DFT results

We ran Meep, on r2SCAN+rVV10 on MAX-phase Ti2GaN and found that its polarization extinction ratio (PER) of the wire grid at 365 nm is 24.7 dB and its wire grid polarizer transmission (365 nm) is 65 %.

When barium indium ruthenium oxide (Ba3InRu2O9) [P6_3/mmc] is calculated with r²SCAN, the calculated density is 6.85 g/cm3, the E_hull (compound itself excluded from the hull) is -2 meV per atom and the cohesive energy of the solid is 5.27 eV per atom.

When RbOs2O6 β-pyrochlore (pH: 7) is calculated with a Pourbaix diagram (r2SCAN, with tabulated energies of ions and oxides), the Pourbaix decomposition energy at pH 7 and 1.23 V is 0.18 eV per atom, the dissolved plus gaseous atom fraction on an O- and H-free basis (pH = 7, E = 1.23 V) is 100 % and the Pilling–Bedworth ratio for the O-containing solids formed at pH 7 and 1.23 V is 0.0.

When Ba4Ag3Mn2O4Se4 [Ibam] is calculated with r²SCAN, the atomic volume is 20.6 Å3/atom.

We ran isotropic Eliashberg theory in r2SCAN on Sr2CuGeSi2 [Pmm2] (spin-orbit: if heavy) and found that its isotropic Migdal–Eliashberg critical temperature is 0.1 K.

We ran r2SCAN with the gap of HSE06, with independent particles on gadolinium zirconium oxide (Gd2ZrO5) [Pnma] and found that its extinction coefficient κ of the film at a wavelength of 248 nm is 0.00 and its optical constant n of the film at a wavelength of 248 nm is 2.27.

We ran derived from AMSET without the carriers' screening of phonons (r2SCAN's bands fitted to HSE06's, with spin-orbit coupling), and from the phonons' Boltzmann equation (r2SCAN+rVV10) on Sn2SiS6 [C2/c] and found that its p-type zT_max at 600 K with κ_lat extrapolated from 300 K is 0.223.

When IrTe6I3 [R-3c] (temperature: 600, bands: hse06, carriers: holes, doping: 19) is calculated with strained cells' levels (r2SCAN, without spin-orbit coupling), the valence-band deformation potential is 1.6 eV.

When PbS2 [P-3m1] is calculated with HSE06+D3, the computed bandgap energy is 0.84 eV.

We ran r²SCAN on palladium sulfide (Pd16S7) [I-43m] and found that its bulk modulus B is 144 GPa.

We ran r²SCAN on Fe2Ga3 [P-3m1] and found that its shear modulus of elasticity is 61 GPa and its Young's modulus is 153 GPa.

When Cu2ZnSiTeSe3 [Cm] is calculated with DD-RSH-CAM with spin-orbit coupling, the computed Eg^dir − Eg (DD-RSH-CAM) is 0.00 eV.

When the (100) surface of Nb5SiB2 [I4/mcm] is calculated with r²SCAN, the surface energy γ is 3.04 J/m^2.

When SrPtIn4 intermetallic [Cmcm] is calculated with r2SCAN, from the Fermi surface, the mean plasma energy ħω_p is 4.81 eV.

When TlPb intermetallic [P4/mmm] (spin-orbit: if heavy) is calculated with the Boltzmann equation for a metal (on r2SCAN's electron-phonon coupling, with PBEsol's spin-orbit correction), the phonon-limited electrical resistivity at room temperature (r2SCAN, including any spin-orbit correction) is 40.46 μΩ·cm, the electron-phonon resistivity at room temperature along the direction of highest conductivity is 40.12 μΩ·cm, the resistivity anisotropy ρ_max/ρ_min is 1.03, the r2SCAN electron mean free path at room temperature, including any spin-orbit correction is 3.1 nm, the electron transport relaxation time τtr at room temperature (Drude model, r2SCAN, incl. any SOC correction) is 2.3 fs and the electrical resistivity of a square nanowire 8 nm wide at room temperature (r2SCAN, with any SOC correction) is 47.6 μΩ·cm.

We ran r2SCAN+rVV10 on Ag2SO3 [P21/c] and found that its atomic volume is 14.2 Å3/atom. In experiments on it, the volume is 14.69 Å³/atom (diffraction).